formula, space group, system, theory, remark, theoretical band gap [eV], lab value
PtTi2ScN, I4/mcm, -, HISS, -, 0.00, -
ZnAs2F12, P-1, "sheet, 2 layers", HSE06+D3, -, 6.90, -
Al8CuRh2 (0 1 0), C2/m, film 20.4 angstroms in thickness, PBEsol, -, 0.00, -
AuLaAsH, P3m1, -, sX-LDA, -, 0.63, -
HfScN2 (1 1 0), P4/mmm, film 11.2 angstroms in thickness, r2SCAN, -, 0.00, -
V3C2 (0 1 0), Cmcm, film 18.6 angstroms in thickness, PBEsol, -, 0.00, -
Ga2Te5, I4/m, -, HSE06, -, 1.62, "Ga2Te5 (I4/m): smallest direct gap = 1.36 eV (film, optical absorption corrected for scattering)"
Sr3AsBi, Pmmn, -, sX-LDA, -, 0.84, -
NbTi2Mg (1 1 0), P4/mmm, film 9.3 angstroms in thickness, optB88-vdW, -, 0.00, -
GaI2 (1 0 0), C2, film 16.5 angstroms in thickness, HSE12s, -, 3.35, -
Heusler FeCo2Ge, Fm-3m, -, PBEsol, -, 0.00, -
BiMg8, I4/mmm, -, HSE06, -, 0.00, -
NiPdF2 (11-20), R-3m, film 5.7 angstroms in thickness, BLYP, -, 0.00, -
Bi2Sb4S3Te6, Cm, "sheet, N = 2 layers", HSE06+D3, -, 0.80, -
LaAuAgGe2, I-4m2, -, MS-B86bl, -, 0.00, -
RhNiCuGa, -, "(110) film, about 8 Å thick, with Mn for the outermost Cu", HSE06, -, 0.00, -
ZrCaP2 (11-20), R3m, film 7.6 angstroms in thickness, r²SCAN+SOC, -, 0.37, -
Al3U (1 1 1), Pm-3m, film 4.9 angstroms in thickness, LDA, not the ground state, 0.00, "bulk Al3U (Pm-3m): band gap = 0 eV (a metal, no gap)"
In3Al3P2As3Sb, Pmm2, -, HSE06, -, 1.29, -
Sr4O3F2 (1 1 0), C2/m, film 10.2 angstroms in thickness, HSE12, -, 3.34, -
InAlGaP2As, C2, -, optB88-vdW, -, 1.07, -
Al3CuNi (11-20), R3m, film 5.5 angstroms in thickness, HSE06, -, 0.00, -
NiPdF6, R-3, -, HSE06, -, 3.09, -
ZnAu8Hf2 (0 0 1), Immm, film 6.3 angstroms in thickness, r2SCAN, -, 0.00, -
TaIr5, Cmmm, -, HSE03, -, 0.00, -
Cs2TlSb, Imm2, "(100) surface, 13.8 Å film", HSE06, -, 0.86, -
CoMoP2, P63/mmc, "(11-20) surface, 8.2 Å film", HSE12, -, 0.00, -
VSiSb (1 0 0), P4/nmm, film 7.0 angstroms in thickness, PBEsol, -, 0.00, -
Sb2CrS6, C2/m, "sheet, N = 2 layers", HSE06, -, 0.00, -
HgCd4SSe4, Imm2, -, PBEsol, -, 0.23, -
SnMg4Sb (1 0 1), P4/mmm, film 7.8 angstroms in thickness, HSE06, -, 0.00, -
monoclinic AlNbO4, C2/m, -, HSE06, -, 5.23, -